rock-salt indium nitride in Fm-3m, cubic, +3% uniaxial strain along [110] / SevenNet-l3i5 (machine-learned potential) (remark: without LO-TO splitting) / top zone-centre optical mode: 313 cm⁻¹ [lab value: InN (F-43m): highest zone-centre phonon = 457 cm⁻¹ (film, Raman scattering)]
Cd4SeTe3 in Pm, monoclinic / PBEsol (remark: without LO-TO splitting) / top zone-centre optical mode: 175 cm⁻¹